Calculated properties

[r²SCAN] CoTiAs2 (P-3m1, No. 164): net magnetization = 0.32 μB per atom
[PBEsol, at 300 K with vibrations] Mg2Sr2LiN3 (P63/mmc, No. 194): PBEsol volume at room temperature including vibrational effects = 14.46 Å^3/atom
[r²SCAN+U+rVV10] VTiBr4F2 (P2/c, No. 13): crystallographic density D_x = 4.12 g/cm^3
[r²SCAN+rVV10] La5Sb3 (P63/mcm, No. 193): enthalpy of formation = -1.19 eV atom⁻¹ [lab value: formation enthalpy -853.7 kJ/mol (300 K, direct-reaction isoperibol calorimetry)]
[HSE06] ordered Ba0.5Ca0.5CO3 (R3m, No. 160): calculated min. direct gap = 5.98 eV
[r²SCAN] IrRb2Te2 (Immm, No. 71) (remark: the magnetic order is undecided): net magnetization = 0.18 μB per atom
[r²SCAN] Li5IO6 (C2/m): net magnetization = 0.00 μB per atom
[r²SCANh] AlSbTe (Cc, No. 9): calculated min. direct gap = 2.17 eV, crystallographic density D_x = 4.35 g/cm^3
[HSE06] Sr(N3)2 (C2/c): calculated E_gap = 4.48 eV
[G0W0 with spin-orbit coupling] PdBrCl (P-1, No. 2): calculated E_gap = 2.14 eV
[GGA-PBE] Pb3SI3Br (P21/m, No. 11): calculated E_gap = 1.96 eV
[r²SCAN] LaPtGa (P213): net magnetization = 0.00 μB per atom
[r²SCAN] RuMnMg2Ge2 (P4/nmm, No. 129): average volume per atom = 17.5 Å^3/atom
[r²SCAN+rVV10] Tl4Pb3Se5 (R-3m): modulus of elasticity in shear = 15 GPa, Young's modulus = 39 GPa
[r²SCAN] CoCs2F6 (Fm-3m, No. 225): crystallographic density D_x = 4.13 g/cm^3, crystal binding energy relative to isolated atoms = 3.84 eV atom⁻¹
[r²SCAN] low-cristobalite AlPO4: crystallographic density D_x = 2.30 g/cm^3, formation energy with respect to competing phases = 7 meV/atom, crystal binding energy relative to isolated atoms = 5.91 eV atom⁻¹ [lab value: density 2.28 g/cm³ (orthorhombic (pseudotetragonal), calculated from X-ray cell)]
[r²SCAN] V2AuS4 (Imm2, No. 44): net magnetization = 0.00 μB per atom
[r²SCAN+U] MoCa2Cl6 (Imma, No. 74): enthalpy of formation = -2.07 eV atom⁻¹
[HSE06] CuKTe (P63/mmc, No. 194): enthalpy of formation = -0.76 eV atom⁻¹
[r²SCAN] Co12Lu2P7 (P-6, No. 174): maximum magnetic moment on an individual atom = 1.23 Bohr magnetons, magnetisation μ_0M = 0.30 T, Fermi-level spin polarization magnitude = 26 %, energy of the lowest non-ferromagnetic order relative to the ferromagnetic state = 11 meV per magnetic atom [lab value: saturation moment per atom 0.19 μB]
[r²SCAN] ordered Cs1.5Rb0.5CrO4 (P-3m1, No. 164): calculated min. direct gap = 3.45 eV
[r²SCAN] MnV4N5 (C2): enthalpy of formation = -1.13 eV atom⁻¹
[r²SCAN] VCdF6 (R-3, No. 148): net magnetization = 0.12 μB per atom
[r²SCAN] LiF (Fm-3m): crystallographic density D_x = 2.71 g/cm^3, formation energy with respect to competing phases = -764 meV/atom, crystal binding energy relative to isolated atoms = 4.40 eV atom⁻¹ [lab value: density 2.635 g/cm³ (cubic, 293 K), cohesive energy 4.45 eV per atom (from formation heats)]
[r²SCAN+U] Ti3MgLi2O8 (R-3m, No. 166): crystallographic density D_x = 3.48 g/cm^3, formation energy with respect to competing phases = 29 meV/atom
[r²SCAN+rVV10] CuTl4O2I2 (Fmmm, No. 69): maximum magnetic moment on an individual atom = 0.56 Bohr magnetons, magnetisation μ_0M = 0.00 T, energy of the lowest non-ferromagnetic order relative to the ferromagnetic state = -16.4 meV per magnetic atom
[r²SCAN+rVV10] CuRbCsSb (Ama2, No. 40): net magnetization = 0.00 μB per atom
[r²SCAN+U] CrCuRbF6 (C2, No. 5): maximum magnetic moment on an individual atom = 2.38 Bohr magnetons, magnetisation μ_0M = 0.00 T, energy of the lowest non-ferromagnetic order relative to the ferromagnetic state = -13 meV per magnetic atom
[GGA-PBE] AuKO (I4/mmm, No. 139): crystallographic density D_x = 6.11 g/cm^3, crystal binding energy relative to isolated atoms = 3.22 eV atom⁻¹
[evGW0] MgBa2B6O12 (R-3, No. 148): calculated E_gap = 8.91 eV [lab value: optical gap 6.97 eV (single crystal, UV transmission cut-off)]
[r²SCAN+U] FeO (P21/c, No. 14): crystallographic density D_x = 4.73 g/cm^3 [lab value: FeO (cubic, Fm-3m): density 5700 kg/m³ (298 K)]
[r²SCAN] Ta2AgRbO6 (R3, No. 146): net magnetization = 0.00 μB per atom